Calculations on CdAlAsSe (R3m, rhombohedral) with r2SCAN+rVV10 with HSE06 band edges yield a p-type doping limit above the VBM of 0.61 eV and an n-type pinning energy below the conduction band minimum of 0.12 eV.
Calculations on a neutral vacant Ge site (VGe) in Zn₂SnGeN₄ (I4̄, tetragonal) (Ge-rich) with r2SCAN yield a change in total magnetization of 0.0 μ_B.
With r2SCAN with HSE06 band edges, we obtain for Cl on O's site in ScVO2(SeO3)2 (P21/c) (site 4e at 0.42 0.06 0.13) an emission FWHM at room temperature for electron capture in charge state +1 of 0.60 eV.
With r2SCAN+rVV10 with HSE06 band edges, we obtain for As vacancy in InAl2As3 (Cc) (site 4a at 0.14 0.09 0.39, in the growth that favours it most) an E_form (EF at midgap) of 2.67 eV.
With r2SCAN+rVV10 with HSE06 band edges, we obtain for a Te antisite on the Hg site (TeHg) in HgZnTe₂ (P4̄m2, tetragonal) an E_ZPL (electron capture, initial charge +1) of 0.71 eV, a relaxation energy for electron capture in charge state +1 of 0.40 eV, a mean phonon energy Eph for capture of an electron by the +1 charge state of 13 meV and a classical barrier for nonradiative electron capture in the +1 charge state of 0.06 eV.
With r2SCAN+rVV10 with HSE06 band edges, we obtain for a Fe-on-Mg substitution (FeMg) in MgZnSe₂ (R3m, rhombohedral) (in the growth that favours it most) an E_form (EF at midgap) of 0.33 eV.
With r2SCAN, we obtain for BaV₈O₁₆ (P1̄, triclinic) a ΔEf of -2.76 eV per atom.
Calculations on the Sr-Si pair (SrHf–SiHf) in ferroelectric orthorhombic hafnium oxide with r2SCAN (remark: some electrons of Si_Hf–Sr_Hf(-4) may be the host's own) yield a binding energy (Si_Hf⁻² + Sr_Hf⁻² -> (Si_Hf–Sr_Hf)⁻⁴, energy cost of separating the pair) of -0.10 eV.
Calculations on the (112̄0) facet of RbNiBr₃ (rubidium nickel tribromide) (P6₃/mmc, hexagonal) (outermost layer half a layer of RbNiBr, subsurface Br) with r2SCAN+U+rVV10 yield a surface energy of 0.43 J m⁻².
Calculations on a N-on-S substitution (NS) in Zn₃TeS₂ (Cc, monoclinic) (site 4a at 0.4 0.26 0.64, in the growth that favours it most) with r2SCAN with HSE06 band edges yield an E_f(q = 0, EF = E_VBM) of 2.56 eV and an E_f(q = -1, EF = E_VBM) of 2.64 eV.
Calculations on Sr₈Cu₃In₄N₅ (Immm, orthorhombic) with r2SCAN yield an average volume per atom of 22.4 A^3/atom. As measured, it has a volume of 22.43 Å³/atom (diffraction).
With HSE06, we obtain for O on S's site next to Ti on Mo's site in 2H-MoS2 (P63/mmc) an acceptor level (−1/0) above Ev of 0.22 eV, an acceptor level (−1/0) below Ec of 1.21 eV, a double acceptor level (−2/−1) above Ev of 0.69 eV and a double acceptor level (−2/−1) below Ec of 0.74 eV.
With r2SCAN+U, we obtain for the (11-20) surface of Ba6Ni5O15 (R32) (ending in 2 Ba over BaO2, from the bulk band edges) an electron affinity χ of 1.79 eV.
With r2SCAN, we obtain for the (001) facet of Sr₂Au₄Ge₃Si (P4̄m2, tetragonal) (outermost layer Sr, subsurface Au) an E_vac − EF of 2.27 eV.
Calculations on a random alloy of Mo0.75Sn0.25O2 (P42/mnm) with r2SCAN+U yield an average Mo–O nearest-neighbor distance of 2.04 Å and an average Sn–O nearest-neighbor distance of 2.06 Å.
With r2SCAN+rVV10 with HSE06 band edges, we obtain for a Sn-on-Sb substitution (SnSb) in Sb₄Se₃S₃ (Pmc2₁, orthorhombic) (site 2b at 0.5 0.42 0.94) (remark: further charges may be stable) an emission FWHM at room temperature for electron capture in charge state 0 of 0.30 eV.
With r2SCAN, we obtain for the (110) surface of epsilon-Cu3Sn (Cmcm) (ending in half a plane of Cu over Cu (out of CuSn), CuSn, 2 Cu, Sn (out of CuSn), half a plane of Cu and CuSn) an E_vac − EF of 4.48 eV.
With r2SCAN with HSE06 band edges, we obtain for a vacant Sc site (VSc) in Li₂ScIO₆ (R3, rhombohedral) a double donor level (+1/+2) above Ev of 1.39 eV, a double donor level (+1/+2) below Ec of 3.28 eV, a transition level (−2/+1) above Ev of 1.56 eV, a transition level (−2/+1) below Ec of 3.11 eV, a triple acceptor level (−3/−2) above Ev of 1.78 eV and a triple acceptor level (−3/−2) below Ec of 2.88 eV.
Calculations on an isolated Si solute atom in MAX-phase Ta₂GaC with r2SCAN (remark: it replaces Ga) yield a solution energy at the solubility limit of 0.73 eV and a change in volume on solute incorporation of -1.0 Å³ per solute atom.
With r2SCAN with HSE06 band edges, we obtain for a La-on-Ca substitution (LaCa) in spurrite (Ca₅Si₂O₈(CO₃)) (site 4e at 0.04 0.06 0.26) an emission FWHM at room temperature for hole capture in charge state -1 of 1.01 eV.
With r2SCAN with HSE06 band edges, we obtain for a F-on-O substitution (FO) in UO₂Cl₂ (uranyl chloride) (Pnma, orthorhombic) (site 4c at 0.3 0.25 0.94) (remark: further charges may be stable) an E_ZPL (electron capture, initial charge +1) of 2.10 eV, a relaxation energy for electron capture in charge state +1 of 0.60 eV, a mean phonon energy Eph for capture of an electron by the +1 charge state of 61 meV, a lower limit on the Huang–Rhys factor for electron capture by a center of charge +1 of 9.8, a classical barrier for nonradiative electron capture in the +1 charge state of 0.94 eV and a peak emission energy Eem for electron capture at charge +1 (if radiative) of 1.50 eV.
With r2SCAN with HSE06 band edges, we obtain for a Li-on-Mg substitution (LiMg) in Mg₃MoN₄ (Pmn2₁, orthorhombic) (site 2a at 0 0.16 0) (remark: further charges may be stable) an E_ZPL (electron capture, initial charge 0) of 3.45 eV, a relaxation energy for electron capture in charge state 0 of 0.53 eV, a mean phonon energy Eph for capture of an electron by the 0 charge state of 66 meV, a lower limit on the Huang–Rhys factor for electron capture by a center of charge 0 of 8.1, a classical barrier for nonradiative electron capture in the 0 charge state of 3.98 eV and a peak emission energy Eem for electron capture at charge 0 (if radiative) of 2.91 eV.
Calculations on the (001) facet of Sc₅Ag₄In (P4/mmm, tetragonal) (outermost layer Sc, subsurface Ag, Sc, Ag, Sc and In) with r2SCAN yield an E_vac − EF of 3.30 eV.
Calculations on Mg diffusing interstitially in ordered ferroelectric HZO (q = +2) with RPA+ on HSE06's orbitals (remark: this method missed its lab check) yield an Em along [1 0 0] of 2.36 eV.
With r2SCAN with HSE06 band edges, we obtain for a vacant Ba site (VBa) in CaFe2O4-type BaLa₂O₄ a donor level (0/+1) above Ev of 0.42 eV, a donor level (0/+1) below Ec of 4.13 eV, a transition level (−2/0) above Ev of 0.84 eV and a transition level (−2/0) below Ec of 3.71 eV.
Calculations on a Pt antisite on the Zn site (PtZn) in ZnPtF₆ (R3̄, rhombohedral) with DD-RSH-CAM yield a double donor level (+1/+2) above Ev of 2.26 eV, a double donor level (+1/+2) below Ec of 5.23 eV, a donor level (0/+1) above Ev of 3.97 eV and a donor level (0/+1) below Ec of 3.52 eV.
With r2SCAN+rVV10 with HSE06 band edges, we obtain for the H interstitial (Hᵢ) in Hf₂TeS₆ (C2/m, monoclinic) an E_ZPL (hole capture, initial charge -1) of 0.95 eV, a dFC (hole capture, initial charge state -1) of 0.78 eV, an average phonon energy for hole capture in charge state -1 of 23 meV, a HR factor S, lower limit (h⁺ capture, charge state -1) of 33.5 and a classical activation barrier to radiationless hole capture at a centre of charge -1 of 0.01 eV.
With r2SCAN, we obtain for Co diffusing interstitially in anatase titanium dioxide (I4₁/amd, tetragonal) (q = +3, unpaired electrons: 2) an energy barrier for three-dimensional migration of 0.91 eV.
With r2SCAN+rVV10, we obtain for TeO₂F₂ (P4/mmm, tetragonal) (remark: The exfoliation energy lies outside the usual range, so it may be wrong) a single-layer ionization energy (IE) of 8.75 eV, a monolayer electron affinity of 7.48 eV, a vertical distance between the top and bottom atoms of a layer of 3.68 Å, a lattice strain on going from bulk to free-standing monolayer of 0.0 %, a d_interlayer (bulk) of 6.43 Å and a closest atomic contact between neighboring layers of 2.75 Å.
Calculations on an O self-interstitial (Oᵢ) in SrAl₂GeO₆ (C2/c, monoclinic) (in the growth that favours it most) with r2SCAN with HSE06 band edges yield an E_f(q = +2, EF = E_VBM) of 1.49 eV, an E_f(q = +1, EF = E_VBM) of 1.69 eV, an E_f(q = 0, EF = E_VBM) of 2.43 eV, an E_f(q = -1, EF = E_VBM) of 5.50 eV and an E_f(q = -2, EF = E_VBM) of 7.94 eV.
Calculations on a N-on-Te substitution (NTe) in MgCdTe₂ (P3m1, trigonal) (site 1b at 1/3 2/3 0.12, in the growth that favours it most) with r2SCAN+rVV10 with HSE06 band edges yield an E_f(q = +1, EF = E_VBM) of 3.25 eV, an E_f(q = 0, EF = E_VBM) of 2.83 eV and an E_f(q = -1, EF = E_VBM) of 2.98 eV.
Calculations on a vacant B site (VB) in Pb₄O(BO₃)(PO₄) (P2₁/c, monoclinic) with r2SCAN with HSE06 band edges yield a double donor level (+1/+2) above Ev of 0.90 eV, a double donor level (+1/+2) below Ec of 3.01 eV, a transition level (−1/+1) above Ev of 1.39 eV, a transition level (−1/+1) below Ec of 2.52 eV, a transition level (−3/−1) above Ev of 1.43 eV and a transition level (−3/−1) below Ec of 2.49 eV.